WC predicts that a sheet of CuTe2Cl (+3.6% biaxial strain in its plane) has a CBM depth below vacuum of 4.16 eV.
SevenNet-0+D3(BJ) (machine-learned potential) gives N8 Si1 Ti5 [F-43m, #216] a Voigt–Reuss–Hill shear modulus of 88.23 GPa, an E_Hill of 236.1 GPa, a c11 of 340.7 GPa, a c12 of 194.2 GPa, a c44 of 99.88 GPa and a ν_VRH of 0.338.
Experiment gives AlAs (F-43m) a band gap of 2.16 eV (298 K). HSE06@PBE gives cubic AlAs a calculated band-gap energy of 2.09 eV.
revTPSS gives Mo1 O9 Re1 W1 [P2/m, #10] (on the lattice of CrWMoO9) a D(E) averaged from about 0.4 eV below to about 0.4 eV above E_F of 0.119 states/eV per atom.
RPBE+D3 predicts that antifluorite Li2Se [Fm-3m, #225] has a calculated band-gap energy of 3.08 eV.
GGA-PBE gives O7 P2 V1 [P2_1, #4] (+2.4% biaxial strain in the (100) plane, other dimensions held) a mean nearest-neighbour (NN) spacing of 1.574 Å, a shortest P–neighbor distance in the first coordination shell of 1.515 Å and a maximum first-shell bond length around phosphorus of 1.628 Å.
LDA predicts that Ag2 F1 In2 P1 [P4mm, #99] (at 10 GPa) has an atomic volume of 16.4 Å³/atom.
GFN1-xTB (tight binding) gives Co4 Ge1 Si3 [R3, #146] (at 8 GPa) (remark: without LO-TO splitting) a highest-frequency Γ mode without LO–TO splitting of 450 cm⁻¹.
SCAN predicts that Al3 N7 Sc3 Y1 [R3m, #160] (remark: doubtful: it includes the strain energy of another functional's geometry) has a formation enthalpy of -1.74 eV/atom.
PET-OMAD-S (machine-learned potential) gives As2 Bi1 Ga2 In1 [P3m1, #156] a formation enthalpy of -0.12 eV/atom.
In the lab, Co (Fm-3m) shows a volume of 11.13 Å³/atom (diffraction). GGA-PBE predicts that Co [Fm-3m] has an atomic volume of 10.9 Å³/atom.
GLLB-SC gives Mo2 Se3 Te5 W2 [P3m1, #156] (+1% uniaxial strain along [0001]) a directionally averaged hole effective mass (harmonic mean) of 0.716 m0.